Computed values

Formula, Space group, Case, Functional, Result, observed
ordered W0.75Mo0.25S2, Pmm2, +1.6% (010) biaxial strain, GFN1-xTB (tight binding), "calculated direct gap E_g,dir 1.392 eV", "W0.75Mo0.25S2 (alloy, P63/mmc): band gap = 2.27 eV (1 layer, 300 K, scanning tunnelling spectroscopy)"
TiN, -, -3% strain applied along the [001] axis, DFT (PBE), DOS near E_F (about ±0.2 eV) 0.416 states/eV per atom; average Fermi velocity 7.113 10⁵ m/s; E(ε) − E(0) 16.06 meV/atom; uniaxial stress σ (positive in tension) -19.16 GPa, -
ordered Ga0.5Al0.5N, P3m1, -1% (0001) biaxial strain, HSE06@PBE, calculated energy band gap 4.3 eV, -
rock-salt VO, Fm-3m, -, DFT (PBE), volume per atom 9 Å³/atom, volume = 8.57 Å³/atom (diffraction)
WPtS2Se2, C2/m, -, rVV10, mean W-site bond distance (CN = 6) 2.528 Å, -
MnNi4Co5, P3m1, +3% strain applied along the [1-100] axis, DFT (PBEsol), volume per atom 10 Å³/atom, -
BaSrHf2O6, P4/mmm, -, RPBE, calculated energy band gap 3.7 eV, -
B4P2AsSb, Pmm2, -, GFN1-xTB (tight binding), hole eff. mass (directional harmonic avg.) 0.213 m_0; G_Hill 115.8 GPa; Young's modulus (Voigt–Reuss–Hill average) 275.3 GPa; ν_VRH 0.188; estimated Vickers hardness (empirical correlation) 17.49 GPa, -